{"formula": "Rb4CaCr3Cl12", "sg": "R-3, no. 148", "xc": "r2SCAN+rVV10", "total magnetic moment per atom [μB/atom]": 0.6}
{"formula": "MnFeO2(OH)", "sg": "I41/a, no. 88", "xc": "r2SCAN+U+rVV10", "total magnetic moment per atom [μB/atom]": 0.8}
{"formula": "Ba3Ni2O5", "sg": "C2, no. 5", "xc": "r2SCAN+U", "total magnetic moment per atom [μB/atom]": 0.0}
{"formula": "CoGaSe3", "sg": "P3m1, no. 156", "xc": "r2SCAN+rVV10", "total magnetic moment per atom [μB/atom]": 0.0}
{"formula": "BaPdSc2O6", "sg": "P21/c", "xc": "r²SCAN", "total magnetic moment per atom [μB/atom]": 0.0}
{"formula": "PdAgGa2", "sg": "P42/mnm", "xc": "r²SCAN", "total magnetic moment per atom [μB/atom]": 0.0}
{"formula": "Rh6SbTe15", "sg": "R3", "xc": "r²SCAN", "total magnetic moment per atom [μB/atom]": 0.0}
{"formula": "TiSi3", "sg": "P4/nmm, no. 129", "xc": "r²SCAN", "total magnetic moment per atom [μB/atom]": 0.0}
{"formula": "Ge4Mo2O9", "sg": "Pbam, no. 55", "xc": "r2SCAN+U", "total magnetic moment per atom [μB/atom]": 0.0}
{"formula": "TaOsIr", "sg": "Cmmm", "xc": "r²SCAN", "total magnetic moment per atom [μB/atom]": 0.0}
{"formula": "LiMn8N12", "sg": "P-6m2, no. 187", "xc": "r²SCAN", "total magnetic moment per atom [μB/atom]": 0.2}
{"formula": "NaMg4", "sg": "P-6", "xc": "r²SCAN", "total magnetic moment per atom [μB/atom]": 0.0}
{"formula": "Zn2In2Se5", "sg": "P21, no. 4", "xc": "r2SCAN+rVV10", "total magnetic moment per atom [μB/atom]": 0.0}
{"formula": "Sc2Te3", "sg": "R-3m", "xc": "r2SCAN+rVV10", "total magnetic moment per atom [μB/atom]": 0.0}
{"formula": "NiTiSiO5", "sg": "C2/m, no. 12", "xc": "r2SCAN+U", "total magnetic moment per atom [μB/atom]": 0.0}
{"formula": "Sc5MgSi", "sg": "Cm, no. 8", "xc": "r²SCAN", "remark": "the magnetic order is undecided", "total magnetic moment per atom [μB/atom]": 0.3}
{"formula": "ScZrTa3C5", "sg": "R3m", "xc": "r²SCAN", "total magnetic moment per atom [μB/atom]": 0.0}
{"formula": "Th2TaOs5O2", "sg": "I4/mmm, no. 139", "xc": "r²SCAN", "total magnetic moment per atom [μB/atom]": 0.0}
{"formula": "Cs3Li2InSn3", "sg": "Pnma, no. 62", "xc": "r²SCAN", "total magnetic moment per atom [μB/atom]": 0.0}
{"formula": "Ge3S5", "sg": "Pcca, no. 54", "xc": "r2SCAN+rVV10", "total magnetic moment per atom [μB/atom]": 0.0}
{"formula": "BiAl3O6", "sg": "Cmc21, no. 36", "xc": "r2SCAN+rVV10", "total magnetic moment per atom [μB/atom]": 0.0}
{"formula": "Sn2(PO4)Cl", "sg": "P-1, no. 2", "xc": "r2SCAN+rVV10", "total magnetic moment per atom [μB/atom]": 0.0}
{"formula": "L21 Co2TiSi", "xc": "r²SCAN", "total magnetic moment per atom [μB/atom]": 0.5, "measured": "saturation moment per atom = 0.49 μB (L2_1 Heusler, 5 K, SQUID magnetometry)"}
{"formula": "NiCo3S4", "sg": "R-3m", "xc": "r2SCAN+rVV10", "total magnetic moment per atom [μB/atom]": 0.0}